Calculations on the MnGa2F6(021) surface in Pnma with r2SCAN+U (remark: perhaps lowered by a distortion) yield a surface energy of 0.43 J/m².

With DFT-r2SCAN, we obtain for Ti3MoB4 in Pm a volume of 10.4 Å³ per atom.

Calculations on Ba2SeO5 in I4mm with a fit to the RPA's screening (on r2SCAN's bands) yield an inverse range of the screening of 1.37 Å⁻¹.

Calculations on MgAl10O16 in C2/m with DFT-r2SCAN yield a formation energy of -3.23 eV per atom.

Calculations on LiBa2Fe2N3 in C2/c with PBEsol+DMFT at 600 K, paramagnetic yield an instantaneous local moment by DMFT of 2.883 μB, a lasting local moment by DMFT of 2.63 μB and a paramagnet's gap by DMFT of 0.0 eV.

Calculations on the Ga2Ge2O7(100) surface in P21/c with DFT-r2SCAN yield a surface energy of 0.55 J/m².

Calculations on tetragonal strontium molybdate(VI) with r2SCAN+U yield a volume of 14.6 Å³ per atom. In the lab, it shows a volume of 14.55 Å³/atom (diffraction).

With RPBE against the same mixture, we obtain for YCoGa in Pnma (compare: mixture) an energy in RPBE above the mixture of its competing phases of -21 meV per atom.

Calculations on Ca4P6O19 in P-1 with DFT-HSE06 yield a computed band gap of 7.44 eV.

With DFT-r2SCAN, we obtain for the ScAl2CON(10-14) surface in R-3m an ionization energy of 3.88 eV.

Calculations on SrS2 (strontium disulfide) in I4/mcm with DFT-HSE06 yield a computed least direct gap of 3.04 eV.

With derived from AFQMC on cohesion (with the RPA's size correction), we obtain for LiBeSb in P63mc a correlation contribution to the cohesive energy of 1.35 eV per atom.

Calculations on Mn6Co5Ga in Cmmm (transition: Curie) with r2SCAN linear response yield a Curie-Weiss temperature by linear response of 859 K.

With DFT-HSE06, we obtain for Al2S3 in Imm2 a computed least direct gap of 2.95 eV. As measured, Al2S3 (α, P61) has a band gap of 4.1 eV (300 K).

Calculations on Ba2ZnWO6 (barium zinc tungstate) in Fm-3m with DFT-HSE06 yield a computed band gap of 4.51 eV.

With DFT-r2SCAN, we obtain for Ta2GaC MAX phase in P63/mmc a formation energy of -0.58 eV per atom.